DFT results

* trigonal ordered In₀.₅Ga₀.₅Sb in P3m1: DFT-PBEsol (remark: doubtful) G_VRH 24.05 GPa, Young's modulus E in the Hill approximation 61.40 GPa, C11 79.62 GPa, C12 30.87 GPa, C13 23.59 GPa, C33 97.58 GPa
* monoclinic Ti1 W3 in C2/m, under uniaxial strain of +1% in the [010] direction: EAM (force field) strain energy 1.674 meV atom⁻¹, uniaxial stress (tension positive) 3.297 GPa
* cubic SrTiO₃, under uniaxial strain of +1% in the [111] direction: DFT (LDA) (remark: without LO-TO splitting) maximum zone-center phonon frequency (no LO-TO splitting) 557 1/cm [observed: unstrained SrTiO3 (cubic perovskite, Pm-3m): highest zone-centre phonon 546.1 cm⁻¹ (single crystal, 300 K, FTIR reflectivity)]
* cubic Laves phase ZrMo₂, uniaxially strained by +1.6% along [110], zero transverse strain: PET-OMAD-S (machine-learned potential) strain energy 3.160 meV atom⁻¹, uniaxial stress (tension positive) 3.539 GPa
* Ta3Ru2 in P4/mmm, +1% biaxial strain in the (100) plane: DFT-PBE density of states N(E) averaged over approximately EF ± 0.2 eV 0.957 states/eV per atom
* TiSiO4 in Cmmm, +1.5% biaxial strain in the (001) plane: DFT (LDA) volume per atom 9 Å³ per atom
* monoclinic ordered Cs₀.₅K₁.₅Se₃ in Cm: PET-MAD-S 1.6 (machine-learned potential) G_VRH 9.11 GPa, Young's modulus E in the Hill approximation 22.87 GPa, Poisson's ratio (Hill) 0.255, polycrystalline longitudinal elastic wave velocity vl 2.763 km/s, aggregate shear-wave velocity VS 1.584 km/s, Debye temperature ΘD from the average sound velocity 163.2 K
* huntite-type LaSc₃B₄O₁₂: revTPSS (remark: doubtful: it includes the strain energy of another functional's geometry) formation energy per atom -3.0 eV per atom
* rhombohedral Sc2 Se3 in R3̄m: PBE+D3(BJ) me* 0.53 mₑ
* hexagonal Ba3 Cr2 O9 Ti1 in P6₃/mmc: PBE+U magnetic moment 0.0 Bohr magnetons per atom
* SbTaCl8 in Cmmm: PET-OMat-S+D3(BJ) (machine-learned potential) volume per atom 27 Å³ per atom
* trigonal Cr1 F6 Li1 Pt1 in P3̄1c: PBE+U formation energy per atom -2.4 eV per atom
* O2 Ru1, 2D form: DFT-r2SCAN density of states N(E) averaged over approximately EF ± 0.2 eV 1.000 states/eV per atom, in-plane ⟨Y2D⟩ 47.32 N/m
* Pb3CdSn2Te6 in Amm2, -3% biaxial strain in the (100) plane: DFT-PBE volume per atom 32 Å³ per atom
* tetragonal ordered Nb₀.₅Ta₀.₅C in P4/mmm: PET-OMat-S (machine-learned potential) volume per atom 11 Å³ per atom
* tetragonal Cd1 Hg1 Se4 Sn1 in I4̄: DFT-PBE volume per atom 30 Å³ per atom
* Pb5C4Ge in P3m1, at 1 GPa: DFT-r2SCAN volume strain εV -1.296 %
* monoclinic Ge1 Ni3 Si2 in P2₁/m: PET-OMat-S (machine-learned potential) formation energy per atom -0.4 eV per atom
* orthorhombic Ca1 Cu1 O1 Se1 in Pmmm: DFT-PBE (remark: doubtful) density of states N(E) averaged over approximately EF ± 0.2 eV 0.318 states/eV per atom
* rhombohedral ordered Ga₀.₇₅Al₀.₂₅P in R3m, P = 3 GPa: DFT-PBE me* 0.41 mₑ
* PdIn3 in Immm: r2SCAN+rVV10 (remark: doubtful: it includes the strain energy of another functional's geometry) formation energy per atom -0.3 eV per atom
* monoclinic Al5 Co1 Cu1 in Cm, (010) in-plane biaxial strain of +1%: DFT (LDA) density of states N(E) averaged over approximately EF ± 0.2 eV 0.448 states/eV per atom
* InAlSn2O6 in R3, +1% biaxial strain in the (0001) plane: DFT-PBEsol calculated band-gap energy 1.1 eV
* rhombohedral Lu1 Na1 O2 in R3̄m: DFT-PBEsol me* 0.36 mₑ
* L12 NbCo₃ in Pm3̄m: DFT-PBEsol average Fermi velocity 2.639 10⁵ m/s, G_VRH 148.3 GPa, Young's modulus E in the Hill approximation 374.4 GPa, C11 408.8 GPa, C12 189.7 GPa, C44 181.5 GPa
* trigonal Pt1 Te2 in P3̄m1: DFT-r2SCAN density of states N(E) averaged over approximately EF ± 0.2 eV 0.396 states/eV per atom, average Fermi velocity 5.983 10⁵ m/s
* RbMgScN2 in P-4m2: MACE-MPA-0 (machine-learned potential) C44 0.66 GPa, Poisson's ratio (Hill) 0.335
* monoclinic ordered Hf₀.₁₂₅Zr₀.₈₇₅N in C2/m, (001) in-plane biaxial strain of -0.75%: MACE-MPA-0 (machine-learned potential) volume per atom 12 Å³ per atom
* orthorhombic Hg3 Na1 O2 in Pmma: PBE+D3 density of states N(E) averaged over approximately EF ± 0.4 eV 0.391 states/eV per atom
* monoclinic ordered ZnS₀.₆Se₀.₄ in Cm, under uniaxial strain of +3% in the [001] direction: Stillinger-Weber (force field) strain energy 5.686 meV atom⁻¹, uniaxial stress (tension positive) 2.926 GPa
* rhombohedral Ga1 In1 O4 Zn1 in R3m: revPBE (remark: doubtful: it includes the strain energy of another functional's geometry) formation energy per atom -1.5 eV per atom
* ordered Bi₂Se₀.₅Te₂.₅, 2D form, uniaxial strain εxx = +1%, x ∥ shortest lattice vector: PBEsol+D3 calculated direct band gap 1.191 eV